Tersoff (force field) predicts that SiGe (Pm, No. 6) ((001) in-plane biaxial strain of +1%) has a volume of 21.6 Å³ per atom.
HSE06@PBE gives the aluminum yttrium lutetium oxide AlYLu2O6 (R32, No. 155) a computed band gap of 4.97 eV.
r²SCAN gives a sheet of PbZrBr6 (+1.5% biaxial strain in its plane) an ionization potential of 7.38 eV.
HSE06@PBE gives BeSO4 (I-4) (at 6 GPa) a computed smallest direct gap of 9.807 eV.
PET-OMat-S (machine-learned potential) gives the potassium manganese fluoride KMnF3 (P4/mmm, No. 123) a volume of 15.5 Å³ per atom. As measured, KMnF3 (Pm-3m) has a volume of 14.68 Å³/atom (240 K, diffraction).
r²SCAN gives the tantalum vanadium sulfide TaVS5 (Pm, No. 6) (remark: doubtful: it includes the strain energy of another functional's geometry) an energy of formation of -0.64 eV per atom.
r²SCAN predicts that intermetallic Lu2AgTl (Fm-3m, No. 225) (remark: doubtful: the pseudopotential, basis or grid may have caused an error; without LO-TO splitting) has a top optical phonon of 101 cm⁻¹.
PET-OMAD-S (machine-learned potential) gives HgCdSSe (R3m, No. 160) (+2.4% axial strain in the [0001] direction) an energy relative to the unstrained cell of 2.907 meV/atom and a uniaxial stress, positive in tension of 1.487 GPa.
HSE predicts that Zn2SSe (P3m1, No. 156) ((0001) in-plane biaxial strain of -1%) has a computed smallest direct gap of 2.544 eV.
B3PW91 predicts that the potassium indium selenide KInSe2 (P-4m2, No. 115) has a computed smallest direct gap of 2.167 eV. Measurements on KInSe2 (C2/c) find a band gap of 2.71 eV (film, UV/visible spectroscopy).
BLYP predicts that Cu5CoSn2 (Pmm2) has a volume of 15.3 Å³ per atom.
GGA-PBEsol gives intermetallic CaMg4Sc (P-6m2, No. 187) (in the unit cell of CaMg4Yb) a mean distance to the nearest neighbour of 3.181 Å and a mean distance from the Sc site to its 16 nearest neighbours of 3.632 Å.
GGA-PBE gives the silver thallium telluride AgTlTe (Pnma, No. 62) ((001) in-plane biaxial strain of +0.8%) a volume of 29.2 Å³ per atom. Experiment gives unstrained AgTlTe (Pnma) a volume of 27.44 Å³/atom (diffraction).
GGA-PBE predicts that GeSi7C8 (P3m1, No. 156) has a hole mass (harmonic mean over directions) of 0.631 m_e.
GGA-PBEsol predicts that wurtzite BP (P6_3mc, No. 186) (at a pressure of 2.5 GPa) (remark: without LO-TO splitting) has a top optical phonon of 819 cm⁻¹. In the lab, BP (zinc blende, F-43m) at ambient pressure shows a highest zone-centre phonon of 794 cm⁻¹ (300 K, Raman scattering).
DFT-LDA predicts that the scandium gallium nitride ScGaN2 (R-3m, No. 166) (-3% axial strain in the [11-20] direction) has a mean electron mass of 0.48 electron masses.
r²SCAN gives TiNb2TaC4 (P2/m) (+3.6% uniaxial strain along [010], other dimensions held) a density of states within about 0.2 eV of the Fermi level of 0.347 states/eV per atom, an energy relative to the unstrained cell of 24.19 meV/atom and a uniaxial stress, positive in tension of 18.61 GPa.
PBE+U gives the strontium vanadium silver oxide Sr2V3Ag2O10 (Fmm2, No. 42) a net moment of 0.06 μB per atom.
PET-MAD-S 1.6 (machine-learned potential) gives PtPd (Imma) a volume of 15.1 Å³ per atom.
GFN1-xTB (tight binding) gives the gallium aluminum phosphide GaAlP2 (R3m, No. 160) ((11-20) in-plane biaxial strain of +3%) a volume of 22.9 Å³ per atom.
r2SCAN+D4 predicts that Zn2NBr (P3m1, No. 156) (in the unit cell of Zn2NI) has a computed smallest direct gap of 0.496 eV. In experiments on unstrained Zn2NBr (Pna21), the band gap is 3.28 eV.
GGA-PBE gives SiO2 (Ima2) (+0.75% biaxial strain in the (100) plane) (remark: doubtful) a hole mass (harmonic mean over directions) of 4.288 m_e.
GFN1-xTB (tight binding) gives Ga3P2As (P3m1) an elastic constant C44 of 32.20 GPa.
SevenNet-0 (machine-learned potential) predicts that Sr4P2O (I4/mmm, No. 139) (in the unit cell of Sr4As2O) has an elastic constant C44 of 11.83 GPa, a Poisson's ratio (Hill average) of 0.301, a longitudinal speed of sound in a polycrystal of 4.166 km/s, a transverse speed of sound in a polycrystal of 2.222 km/s and an elastic Debye temperature of 243.3 K.
SevenNet-l3i5 (machine-learned potential) predicts that intermetallic FePt2Ni (P-6m2, No. 187) has a lowest optical phonon at the zone centre (negative if imaginary) of 54.19 cm⁻¹.
GGA-PBE gives the cadmium zinc oxide CdZnO2 (Cm, No. 8) a lattice constant a of 11.37 Å, a lattice constant b of 3.410 Å, a lattice constant c of 6.015 Å, a density of 6.060 g/cm³, a mean distance to the nearest neighbour of 2.051 Å and a β of the conventional cell of 99.72 °.
GGA-PBEsol predicts that intermetallic RuCu (P-6m2, No. 187) has a volume of 12.7 Å³ per atom.
PET-OMAD-S (machine-learned potential) gives TiHfCN (P4/mmm) (+1.6% uniaxial strain along [001]) (remark: without LO-TO splitting) a top optical phonon of 629 cm⁻¹.
r²SCAN predicts that intermetallic AgIn (P3m1, No. 156) (+1.6% axial strain in the [0001] direction) has a mean transverse strain of -0.681 %.
r2SCAN+rVV10 predicts that SnNbS3Se (P3m1, No. 156) (in the unit cell of VSnS3Se) has a density of states within about 0.2 eV of the Fermi level of 0.368 states/eV per atom.
PET-MAD-S 1.6 (machine-learned potential) predicts that the lead zirconium oxide PbZrO3 (P4mm, No. 99) ((001) in-plane biaxial strain of -0.75%) (remark: without LO-TO splitting) has a top optical phonon of 558 cm⁻¹.
GW (G0W0@PBE) predicts that the hafnium tin oxide HfSnO4 (P-4m2, No. 115) has a computed band gap of 3.19 eV.